DFT (PBEsol) gives Hf2Nb2Mo2C5 (space group Cm) a unit-cell parameter a of 5.505 angstrom, a b-axis length of 9.318 angstrom, a lattice parameter c of 5.501 angstrom and an angle between the a and c axes of the conventional cell of 110.5 °.
DFT (PBEsol) predicts that an O(P) center (9-fold site) in Rh6MgP4 (space group P-6m2, No. 187) (1-in-12 replacement) has a unit-cell parameter a of 7.090 angstrom, a lattice parameter c of 3.397 angstrom, an average bond length at the dopant site (9 nearest neighbors) of 2.501 angstrom and a change in cell volume per atom of -0.774 %.
DFT (PBE) gives a Sn(Ge) center in ordered Si0.5Ge0.5 (space group Iba2, No. 45) (1-in-16 replacement) a unit-cell parameter a of 6.875 angstrom, a b-axis length of 6.877 angstrom, a lattice parameter c of 6.877 angstrom, an average bond length at the dopant site (4 nearest neighbors) of 2.629 angstrom and a change in cell volume per atom of 1.492 %.
PBE+D3(BJ) gives a B(Si) center in SiSe2 (space group Ibam, No. 72) (12.5% B-doped) a unit-cell parameter a of 5.589 angstrom, a b-axis length of 9.708 angstrom, a lattice parameter c of 5.781 angstrom, an average bond length at the dopant site (4 nearest neighbors) of 2.080 angstrom and a change in cell volume per atom of -2.802 %.
DFT (PBEsol) gives ScBN2 (space group P3m1, No. 156) a unit-cell parameter a of 3.043 angstrom, a lattice parameter c of 4.969 angstrom, a ρ of 3.492 g/cc, a mean nearest-neighbour (NN) spacing of 1.686 angstrom and a mean Sc–neighbor distance (4 nearest neighbors) of 2.004 angstrom.
DFT (PBEsol) gives an In(Pb) center in SnPb (space group R-3m, No. 166) (1-in-16 replacement) a unit-cell parameter a of 3.403 angstrom, an average bond length at the dopant site (12 nearest neighbors) of 3.367 angstrom and a change in cell volume per atom of -0.660 %.
DFT (PBE) gives Ta2ZrC3 (space group C2/m, No. 12) a unit-cell parameter a of 5.566 angstrom, a b-axis length of 9.639 angstrom, a lattice parameter c of 5.576 angstrom and an angle between the a and c axes of the conventional cell of 109.5 °.
DFT (PBEsol) gives Hf2Ge (space group I4/mcm, No. 140) a unit-cell parameter a of 6.548 angstrom and a lattice parameter c of 5.241 angstrom. Measurements on it find a = 6.58, c = 5.37 Å (CuAl2 type).
DFT (PBEsol) gives a Ti(W) center (site 2 of 2) in ordered W0.5Mo0.5N (space group P3m1, No. 156) (1-in-8 replacement) a unit-cell parameter a of 5.670 angstrom, a lattice parameter c of 5.662 angstrom, an average bond length at the dopant site (6 nearest neighbors) of 2.145 angstrom and a change in cell volume per atom of -0.487 %.
DFT (r2SCAN) gives a Hf(Nb) center in NbN (space group I4_1md, No. 109) (1-in-18 replacement) a unit-cell parameter a of 2.906 angstrom, a lattice parameter c of 10.34 angstrom, an average bond length at the dopant site (6 nearest neighbors) of 2.257 angstrom and a change in cell volume per atom of 0.421 %.
PBE+D3(BJ) predicts that Bi2Sb2Se3Te3 (space group Cm, No. 8) has a unit-cell parameter a of 7.286 angstrom, a b-axis length of 4.206 angstrom, a lattice parameter c of 19.58 angstrom, a ρ of 7.147 g/cc, a mean nearest-neighbour (NN) spacing of 2.977 angstrom and a mean Bi–neighbor distance (6 nearest neighbors) of 3.009 angstrom.
DFT (r2SCAN) gives monoclinic BaBiO3 (space group C2/m) a unit-cell parameter a of 10.65 angstrom, a b-axis length of 6.156 angstrom, a lattice parameter c of 6.214 angstrom and an angle between the a and c axes of the conventional cell of 125.3 °. In the lab, it shows a = 6.182, b = 6.136, c = 8.663 Å (monoclinic distorted perovskite, ceramic, 300 K, X-ray powder diffraction, on the paper's own axes).